{"formula": "Al₂Ga₂InAs₅", "sg": "I-4m2", "case": "uniaxial [110] strain of +1.5%", "xc": "SevenNet-0 (machine-learned potential)", "average volume per atom [A^3/atom]": 24.9}
{"formula": "InGaPAs", "sg": "Pmm2", "xc": "PET-OMAD-S (machine-learned potential)", "average volume per atom [A^3/atom]": 24.0}
{"formula": "In₃AsS₂Se₄", "sg": "Cm", "xc": "MACE-MPA-0+D3(BJ) (machine-learned potential)", "average volume per atom [A^3/atom]": 23.3}
{"formula": "PtS", "sg": "P42/mmc", "xc": "PBEsol0+SOC", "average volume per atom [A^3/atom]": 18.2, "expt.": "volume = 18.36 Å³/atom (diffraction)"}